* Zn2SnSiAs4 (space group I-42m), (100) surface, 8.5 Å film: PBEsol surface energy 0.83 J/m2
* In2AsSb (space group I-42d): HSE06 calculated Eg 0.25 eV [experimental value: InAs0.50Sb0.50 (alloy, zinc blende, F-43m): band gap 0.11 eV (film, 5 K, magneto-infrared transmission)]
* Mg2Sc3Cu (110) surface (space group P4/mmm), 9.2 Å thick film: HSE06 D(E) averaged from about 0.2 eV below to about 0.2 eV above EF 0.689 states/eV per atom
* Sn2InSbTe5 (space group Cmc21), sheet, 2L: HSE06 calculated Eg 1.19 eV
* CuSnSb (110) surface (space group F-43m), 9.1 Å thick film: PBEsol surface energy 0.56 J/m2
* Cs2MoOCl5 (100) surface (space group I4mm), 3.6 Å thick film: HSE06 calculated Eg 2.90 eV
* Zr2Rh2Au (space group P4/mbm), (100) surface, 11.0 Å film: r2SCAN+SOC (remark: doubtful: the cells may differ in a second way, such as a distortion that only some of them made, so their differences needn't come from the stated change) D(E) averaged from about 0.2 eV below to about 0.2 eV above EF 0.527 states/eV per atom
* TiMoCu (space group P4/nmm), neutral Cu antisite on the Ti site, 24-atom simulation cell: PBEsol D(E) averaged from about 0.4 eV below to about 0.4 eV above EF 0.628 states/eV per atom